crystal	symmetry	system	method	remark	calculated band gap [eV]	experimental value
HfWO5	I4mm	-	GGA-PBE	-	1.45	-
WSSe	P3m1	-	HSE06@PBE	-	0.89	WSSe (P3m1): optical gap = 1.84 eV (film, 1 layer, photoluminescence band centre)
ordered Mg0.5Zn0.5O	P3m1	+2% equibiaxial strain in (11-20)	LDA	-	1.79	Mg0.5Zn0.5O (alloy): band gap = 4.5 eV (film)
CoNiGeSi	Pmm2	-1% equibiaxial strain in (100)	rev-vdW-DF2	doubtful: it relaxed to a cell whose proportions differ from the given one's by over 8%	0.00	-
Hf4ZrNbN6	P3m1	+3% biaxial strain in the (0001) plane, other dimensions held	GGA-PBE	-	0.00	-
Mn2FeNi	P4/mmm	-2.25% biaxial strain in (100), no Poisson relaxation	GGA-PBE	-	0.00	-
ordered Hg0.5Zn0.5Se	P63mc	fixed HgZnS2 cell	HSE06	-	0.79	-
VMoTe4	P-6m2	fixed TaMoTe4 cell	rev-vdW-DF2	-	0.00	-
ordered In0.5Ga0.5P	P3m1	-1.5% equibiaxial strain in (0001)	PBE0	-	2.43	unstrained In0.5Ga0.5P (alloy, F-43m): band gap = 1.9 eV (298 K, direct, random alloy (disordered Ga/In))
ordered Na0.25Li1.75O	Cm	+1% equibiaxial strain in (010)	HSE06@PBE	-	5.89	-
LaH2F	P6/mmm	-2% uniaxial deformation along [11-20]	PW91	-	2.51	-
HfSnGeSi3N8	Pm	at 3 GPa	HSE06@PBE	-	3.29	-